First-principles data

According to Stillinger-Weber (force field), Zn5Se4Te (space group I-4m2) (-1% biaxial strain in the (100) plane) has a volume of 23.7 Å³/atom.

At the PET-OMAD-S (machine-learned potential) level, CsBaClI2 (space group Pmmm) shows a volume of 48.6 Å³/atom.

At the PBEsol level, LiIn (space group Pm-3m) shows a density of 5.433 g/cm³, a mean distance to the nearest neighbour of 2.891 Å, a lattice constant a of 3.339 Å and a mean distance from the In site to its 8 nearest neighbours of 2.891 Å. In the lab, LiIn (Fd-3m) shows a density of 5.158 g/cm³ (single crystal, 293 K).

At the SevenNet-0 (machine-learned potential) level, S₅Se₃Sn₄ (space group Cm) (remark: without LO-TO splitting) shows a top optical phonon of 270 cm-1.

At the PBEsol level, zinc germanium nitride (space group R3m) shows a volume of 11.5 Å³/atom. In the lab, ZnGeN2 (Pna21) shows a volume of 11.40 Å³/atom (diffraction).

According to PBE, CoFe₂ (space group Fmmm) ((001) in-plane biaxial strain of -3%, no out-of-plane cell relaxation) has a mean Fermi velocity of 3.899 10⁵ m/s, a spin polarisation near the Fermi level of -31.06 %, a largest spin moment on one atom of 2.497 μB, an energy relative to the unstrained cell of 32.11 meV/atom and a mean in-plane stress, positive in tension of -16.10 GPa.

According to GFN1-xTB (tight binding), B₄N₃P (space group Pmm2) has a calculated band gap of 3.29 eV.

At the MACE-MPA-0 (machine-learned potential) level, C₃V₂W (space group I4/mmm) shows a lowest optical phonon at the zone centre (negative if imaginary) of 106.1 cm⁻¹.

At the PBEsol level, manganese monosulfide (space group Fm3̄m) (external pressure of 2 GPa) shows a net moment of 1.98 μB/atom.

At the r2SCAN level, AlLa₂O₆Sc (space group R3̄) (remark: doubtful) shows a mean electron mass of 2.46 m_e.

According to PET-OMat-S (machine-learned potential), PtGaAl (space group R-3m) has a volume of 17.8 Å³/atom.

At the PBE level, Li₁₆N₈Nb₂O (space group R3̄) (ε_biax = +0.8% in the (0001) plane) shows a volume of 9.8 Å³/atom.

According to PBE, BeHgS2 (space group P4/mmm) has a bulk modulus of 83 GPa.

At the PET-OMAD-S (machine-learned potential) level, GePt₂SiTi₂ (space group P4̄m2) (-1.2% axial strain in the [100] direction) shows a lowest optical phonon at the zone centre (negative if imaginary) of 104.6 cm⁻¹.

According to PBE+D3, BiCuSe₂ (space group Pmmn) has a calculated band gap of 0.00 eV.

At the PBEsol level, CrMo₇N₈ (space group P3m1) (ε_biax = +3.6% in the (0001) plane) shows a volume of 10.1 Å³/atom.

According to PBEsol, Cd2Sb2O7 (space group Fd-3m) (+1% uniaxial strain along [001]) has an energy relative to the unstrained cell of 0.753 meV/atom and a uniaxial stress, positive in tension of 2.091 GPa.

According to r2SCAN, BaFe₂O₆Ti (space group R3) (remark: doubtful) has a mean electron mass of 4.81 m_e.

At the PBEsol level, AlGa₂N₃ (space group Immm) shows a lattice constant a of 2.947 Å, a lattice constant b of 4.166 Å, a lattice constant c of 8.845 Å, a density of 6.376 g/cm³, a mean distance to the nearest neighbour of 2.066 Å and a shortest distance from N to its first shell of neighbours of 2.049 Å.

According to HSE03, InN₂Sc (space group Pmmn) has a calculated band gap of 2.50 eV.

At the optB88-vdW level, Ge₂HfO₈Ti (space group Pmm2) (+2% axial strain in the [010] direction) shows a mean electron mass of 0.38 m_e.

According to SevenNet-l3i5 (machine-learned potential), Co₆Ge₂MgSi₄ (space group P3m1) (ε_biax = +1% in the (0001) plane) has a volume of 12.6 Å³/atom.

At the r2SCAN level, Au₂P₂Si (space group Cmcm) (external pressure of 1.5 GPa) shows a density of states within about 0.2 eV of the Fermi level of 0.310 states/eV per atom.

At the PBE level, AlO₆Y₃ (space group R3) shows a volume of 12.9 Å³/atom.